As measured, SrSi6N8 (Imm2) has a band gap of 3.6 eV (powder, diffuse reflectance edge). Within G0W0 with spin-orbit coupling, SrSi6N8 (Pmn21) is found to have a theoretical band gap of 3.97 eV.
Within r2SCAN with the RPA's correction, neutral Va_O in Al2La3O7 (I4/mmm) is found to have an energy of a vacancy of O with the RPA's correction of 6.11 eV.
Within r2SCAN+rVV10, a ZnCd3Te4(1 2 0) slab (Pmn21) is found to have a surface energy of 0.35 J/m².
CdZr3B4 (P-6m2) was studied in r2SCAN, where its formation energy equals -0.81 eV per atom.
Within r2SCAN, PdNi (R-3m) is found to have a largest atomic moment of 0.95 μB, a magnetisation of 0.51 T, a size of the spin polarisation at Fermi level of 73 % and a lead of parallel spins over the best other order of 10 meV per magnetic atom.
YB3O6 (Cccm) was studied in r2SCAN+rVV10, where its density equals 3.72 g/cm³, its energy above competing phases equals 106 meV/atom and its cohesive energy equals 6.95 eV/atom.
an AuMo2Ti(1 1 1) slab (P42/mmc) was studied in r2SCAN, where its work function equals 4.07 eV.
Within r2SCAN, Yb2HfTa2C5 (P2/m) is found to have an energy above competing phases of 17 meV/atom and a states at Fermi level of 0.38 per eV per atom.
Ca7Ag24LiF48 (Cm) was studied in HSE06 (remark: the magnetic order is undecided), where its magnetic moment equals 0.06 μB per atom.
Within r2SCAN, L11 AgPt (R-3m) is found to have a shear modulus of 58 GPa and a Young's modulus of 158 GPa.
Within r2SCAN, H_i in Al2Ru3Si (Cmmm) is found to have a binding energy of one added H atom of -0.52 eV, a volume that one added H atom takes up of 3.0 Å³ and a change of the cell's net moment with one H atom added of 0.00 μB.
Within r2SCAN+rVV10, K5SnO3 (C2/m) is found to have a volume of 27.0 Å³ per atom.